Cd2Ca2SbAsI2 (Fmm2), strained +3.6% in shear between [001] and [100] / PBE0@PBE / calculated band gap: 2.4 eV
WTaSe4, nanosheet, uniaxially strained by +4.8% along a shortest lattice vector, transverse dimensions unchanged / DFT (PBE) / mean distance to the nearest neighbour: 2.576 Å / height between the outermost atoms: 3.327 Å / shortest distance from Ta to its first shell of neighbours: 2.612 Å / longest distance from Ta to its first shell of neighbours: 2.615 Å
Ga2Rh3La (P6/mmm) / DFT (PBE) (remark: doubtful: the k-mesh, or the interpolation on it, may be too coarse) / density of states within about 0.2 eV of the Fermi level: 0.595 states/eV per atom
VReS4 (P-6m2), at 6 GPa / r2SCAN+rVV10 / lattice constant a: 3.113 Å / lattice constant c: 11.24 Å / density: 6.434 g/cm³ / mean distance to the nearest neighbour: 2.347 Å / mean distance from the V site to its 6 nearest neighbours: 2.315 Å
WS2 (P6_3/mmc), (0001)-plane biaxial strain: +1.2% / GFN1-xTB (tight binding) / calculated smallest direct gap: 1.954 eV; vs experiment: unstrained WS2 (P63/mmc): smallest direct gap 1.97 eV (spectroscopic ellipsometry)
AlZnCuSb2 (Pmmm) / DFT (LDA) / calculated band gap: 0.0 eV
LiAg2Cl2Br (P3m1), (0001)-plane biaxial strain: +1.5% / DFT (PBE) / electron effective mass: 0.31 electron masses
InAl3Sb4 (R3m) / DFT (r2SCAN) (remark: without LO-TO splitting) / highest zone-center phonon: 326 cm⁻¹
Ti2AlAgO6 (P4/mmm) / DFT (LDA) / volume: 11 Å³ per atom
Pt3ZrSi3Ge (Pm) / DFT (LDA) / density of states within about 0.2 eV of the Fermi level: 0.444 states/eV per atom
In3PAsSb (P3m1), +3% shear strain between [1-100] and [0001] / BLYP / calculated band gap: 0.0 eV
YGa2AlO6 (R3) / DFT (PBE) / electron effective mass: 0.34 electron masses
In3BiSe3Te3, nanosheet / HSE06@PBE / calculated band gap: 0.6 eV
ordered Ta0.5Nb0.5P (Pmm2), strained +5.4% in shear between [001] and [010] / MS2 / density of states within about 0.2 eV of the Fermi level: 0.173 states/eV per atom
BN (P6_3/mmc) / GW (G0W0@PBEsol) / calculated smallest direct gap: 5.268 eV; vs experiment: BN (hexagonal (h-BN), P63/mmc): smallest direct gap 6.4 eV (film, 300 K, photocurrent spectroscopy)
ordered Ga0.5Al0.5As0.5Sb0.5 (P3m1) / PBE+D4 / volume: 26 Å³ per atom